r2SCAN meta-GGA gives FeRuScZr (space group F-43m, cubic) (-2.25% equibiaxial strain in (001), other strain components zero) (remark: without LO-TO splitting) a highest Γ-point phonon frequency of 286 cm-1. MACE-MPA-0 (machine-learned potential) predicts that InSTeY (space group R3m, rhombohedral) has a K0 of 15 GPa. r2SCAN+D3(BJ)+SOC gives BaCa4Cd (space group P4/mmm, tetragonal) ((001) in-plane biaxial strain of -3%) a DOS within ~0.2 eV of EF of 1.207 states/eV per atom and a mean in-plane stress (negative in compression) of -0.492 GPa. PET-OMat-S (machine-learned potential) predicts that MnMoTi (space group Imma, orthorhombic) has an enthalpy of formation of -0.12 eV atom⁻¹. HSE06 hybrid DFT gives GeIn2Ni2 (space group P-3m1, trigonal) a theoretical energy band gap of 0.00 eV. DFT (PBEsol) predicts that Ge4NiPd4PtRu2 (space group I-42m, tetragonal) has an enthalpy of formation of -0.31 eV atom⁻¹. PBEsol+SOC predicts that MnTe4Ti (space group P-3m1, trigonal) (+2.25% shear, axes [11-20] and [0001]) has a net magnetic moment μ of 0.47 Bohr magnetons per atom. r2SCAN meta-GGA predicts that Al2BaHg2Mg (space group P-3m1, trigonal) (cell parameters taken from BaMgAu2Al2) (remark: without LO-TO splitting) has a highest Γ-point phonon frequency of 292 cm-1. WC predicts that CuMgTiZn (space group F-43m, cubic) (external pressure of 20 GPa) has a DOS within ~0.2 eV of EF of 0.477 states/eV per atom and an average band velocity magnitude at EF of 4.449 10⁵ m/s. HSE06 hybrid DFT predicts that AlN7Sc5Y (space group R3m, rhombohedral) has an enthalpy of formation of -1.87 eV atom⁻¹. DFT (PBEsol) gives HfN2Sr (space group P4/nmm, tetragonal) (cell parameters taken from BaHfN2) a static k value of 48.0. r2SCAN meta-GGA gives PbSSeSn (space group Cm, monoclinic) an enthalpy of mixing ΔH_mix from the C2/m end members Pb2SSe and Sn2SSe of -2.542 meV per atom. GFN1-xTB (tight binding) gives 3R-molybdenum diselenide (+1.5% [11-20] uniaxial strain) (remark: without LO-TO splitting) a highest Γ-point phonon frequency of 288 cm-1. When MoSe2 (monolayer, P63/mmc) is measured, the highest zone-centre phonon is 355.1 cm⁻¹ (monolayer, 4 K, near-resonant Raman). HSE06 hybrid DFT gives GeTaTi (space group I4/mmm, tetragonal) (remark: without LO-TO splitting) a highest Γ-point phonon frequency of 282 cm-1. DFT (PBEsol) predicts that B3 beryllium selenide (+1.5% shear, axes [001] and [110]) has a strain energy per atom of 0.798 meV per atom and a shearing stress of 0.996 GPa. PBEsol+DMFT predicts that AgAu2Ni (space group Cm, monoclinic) has a highest long-lived on-site d-electron moment in the paramagnetic (PM) phase of 0.515 Bohr magnetons, a max. instantaneous d moment of 1.010 Bohr magnetons and a QP mass enhancement of 2.592.